We ran PBEsol on LiBC4N4 [P-43m] and found that its Hill-averaged Poisson ratio is 0.411, its polycrystalline longitudinal sound velocity is 5.459 km s⁻¹, its polycrystalline shear wave velocity is 2.120 km s⁻¹ and its Debye characteristic temperature from elastic data is 280.4 K.

Measurements on NaCl (Fm-3m) find a Poisson's ratio of 0.254 (rock salt, 300 K, Hill average of measured single-crystal constants, ultrasonic pulse), a longitudinal speed of sound of 4.51 km/s (halite, 298 K, isotropic average from elastic moduli), a transverse speed of sound of 2.591 km/s (NaCl structure, polycrystal, derived from elastic constants and density, VRH average) and a Debye temperature of 306 K (from elastic constants, from Voigt-Reuss-Hill speeds of measured elastic constants). When common salt (NaCl) is calculated with PBEsol, the Hill-averaged Poisson ratio is 0.259, the polycrystalline longitudinal sound velocity is 4.628 km s⁻¹, the polycrystalline shear wave velocity is 2.641 km s⁻¹ and the Debye characteristic temperature from elastic data is 312.4 K.

When antiperovskite Ca3SnO is calculated with r2SCAN, the Hill-averaged Poisson ratio is 0.169, the polycrystalline longitudinal sound velocity is 5.856 km s⁻¹, the polycrystalline shear wave velocity is 3.697 km s⁻¹ and the Debye characteristic temperature from elastic data is 429.1 K.

When Ti3NbN [Pm-3m, no. 221] is calculated with r2SCAN, the Hill-averaged Poisson ratio is 0.293, the polycrystalline longitudinal sound velocity is 7.193 km s⁻¹, the polycrystalline shear wave velocity is 3.892 km s⁻¹ and the Debye characteristic temperature from elastic data is 529.9 K.

We ran r2SCAN on HfNi4Li [F-43m, no. 216] and found that its Hill-averaged Poisson ratio is 0.294, its polycrystalline longitudinal sound velocity is 5.422 km s⁻¹, its polycrystalline shear wave velocity is 2.927 km s⁻¹ and its Debye characteristic temperature from elastic data is 419.7 K.

We ran PBEsol on Ca3ZnO [Pm-3m, no. 221] and found that its Hill-averaged Poisson ratio is 0.224, its polycrystalline longitudinal sound velocity is 5.603 km s⁻¹, its polycrystalline shear wave velocity is 3.340 km s⁻¹ and its Debye characteristic temperature from elastic data is 395.0 K.

When TiMo [Fd-3m, no. 227] is calculated with rev-vdW-DF2, the Hill-averaged Poisson ratio is 0.381, the polycrystalline longitudinal sound velocity is 5.713 km s⁻¹, the polycrystalline shear wave velocity is 2.504 km s⁻¹ and the Debye characteristic temperature from elastic data is 335.3 K.

When SrCa3Po4 [Pm-3m, no. 221] is calculated with HSE06, the Hill-averaged Poisson ratio is 0.242, the polycrystalline longitudinal sound velocity is 3.234 km s⁻¹, the polycrystalline shear wave velocity is 1.887 km s⁻¹ and the Debye characteristic temperature from elastic data is 188.1 K.

When YFeC2 [Amm2, no. 38] is calculated with PBEsol, the Hill-averaged Poisson ratio is 0.291, the polycrystalline longitudinal sound velocity is 7.007 km s⁻¹, the polycrystalline shear wave velocity is 3.804 km s⁻¹ and the Debye characteristic temperature from elastic data is 555.1 K.

We ran PBEsol on TiB12 [Fm-3m] and found that its Hill-averaged Poisson ratio is 0.189, its polycrystalline longitudinal sound velocity is 12.54 km s⁻¹, its polycrystalline shear wave velocity is 7.763 km s⁻¹ and its Debye characteristic temperature from elastic data is 1300 K.

We ran PBEsol on VNiSi [P-62m, no. 189] (remark: not the ground state) and found that its Hill-averaged Poisson ratio is 0.266, its polycrystalline longitudinal sound velocity is 7.562 km s⁻¹, its polycrystalline shear wave velocity is 4.273 km s⁻¹ and its Debye characteristic temperature from elastic data is 619.9 K.

We ran PBEsol on BaYPt4 [F-43m, no. 216] and found that its Hill-averaged Poisson ratio is 0.333, its polycrystalline longitudinal sound velocity is 4.071 km s⁻¹, its polycrystalline shear wave velocity is 2.039 km s⁻¹ and its Debye characteristic temperature from elastic data is 253.8 K.

When Cr6InP [Pm-3, no. 200] (same cell size and shape as Cr6AlP) is calculated with r2SCAN, the Hill-averaged Poisson ratio is 0.302, the polycrystalline longitudinal sound velocity is 7.647 km s⁻¹, the polycrystalline shear wave velocity is 4.076 km s⁻¹ and the Debye characteristic temperature from elastic data is 603.5 K.

We ran LDA on FePd2Ga [P4/mmm] and found that its Hill-averaged Poisson ratio is 0.357, its polycrystalline longitudinal sound velocity is 5.181 km s⁻¹, its polycrystalline shear wave velocity is 2.441 km s⁻¹ and its Debye characteristic temperature from elastic data is 345.0 K.

When Ir7Sb [Fm-3m, no. 225] is calculated with PBEsol, the Hill-averaged Poisson ratio is 0.281, the polycrystalline longitudinal sound velocity is 5.232 km s⁻¹, the polycrystalline shear wave velocity is 2.888 km s⁻¹ and the Debye characteristic temperature from elastic data is 391.1 K.

We ran PBEsol on Ba4Pd [Pm-3m] (on the lattice of Ba4Ni) and found that its Hill-averaged Poisson ratio is 0.263, its polycrystalline longitudinal sound velocity is 2.635 km s⁻¹, its polycrystalline shear wave velocity is 1.494 km s⁻¹ and its Debye characteristic temperature from elastic data is 137.6 K.

Experimentally, CaSiO3 (wollastonite, P-1) has a longitudinal speed of sound of 7.48 km/s, a transverse speed of sound of 4.26 km/s and a Debye temperature of 594 K (from elastic constants). When davemaoite (monocalcium silicate) [Pm-3m, no. 221] is calculated with WC, the Hill-averaged Poisson ratio is 0.216, the polycrystalline longitudinal sound velocity is 10.30 km s⁻¹, the polycrystalline shear wave velocity is 6.194 km s⁻¹ and the Debye characteristic temperature from elastic data is 975.1 K.

We ran PBEsol on MgHg2F6 [P-31m, no. 162] (remark: doubtful) and found that its Hill-averaged Poisson ratio is 0.404, its polycrystalline shear wave velocity is 1.526 km s⁻¹ and its Debye characteristic temperature from elastic data is 213.6 K.

We ran PBEsol on lithium antimony hexafluoride (LiSbF6) [Fm-3m, no. 225] and found that its Hill-averaged Poisson ratio is 0.284, its polycrystalline longitudinal sound velocity is 4.037 km s⁻¹, its polycrystalline shear wave velocity is 2.218 km s⁻¹ and its Debye characteristic temperature from elastic data is 297.7 K.

We ran LDA on MgTiIrAl [F-43m, no. 216] and found that its Hill-averaged Poisson ratio is 0.297, its polycrystalline longitudinal sound velocity is 5.736 km s⁻¹, its polycrystalline shear wave velocity is 3.083 km s⁻¹ and its Debye characteristic temperature from elastic data is 420.8 K.

Measurements on LuNi2 (F-43m) find a Debye temperature of 278 K (polycrystal, calorimetric, Cp/T against T² below 4 K). We ran r2SCAN on C15 LuNi2 and found that its Hill-averaged Poisson ratio is 0.318, its polycrystalline longitudinal sound velocity is 4.435 km s⁻¹, its polycrystalline shear wave velocity is 2.292 km s⁻¹ and its Debye characteristic temperature from elastic data is 314.7 K.

We ran HSE03 on Mo3Au [Pm-3n, no. 223] and found that its Hill-averaged Poisson ratio is 0.397, its polycrystalline longitudinal sound velocity is 5.197 km s⁻¹, its polycrystalline shear wave velocity is 2.147 km s⁻¹ and its Debye characteristic temperature from elastic data is 289.2 K.

When calcium titanium sulfide (CaTiS3) [Pm-3m, no. 221] is calculated with LDA, the Hill-averaged Poisson ratio is 0.337, the polycrystalline longitudinal sound velocity is 6.516 km s⁻¹, the polycrystalline shear wave velocity is 3.233 km s⁻¹ and the Debye characteristic temperature from elastic data is 397.8 K.

We ran PBEsol on TaIr2 [Fd-3m, no. 227] and found that its Hill-averaged Poisson ratio is 0.310, its polycrystalline longitudinal sound velocity is 5.075 km s⁻¹, its polycrystalline shear wave velocity is 2.664 km s⁻¹ and its Debye characteristic temperature from elastic data is 354.3 K.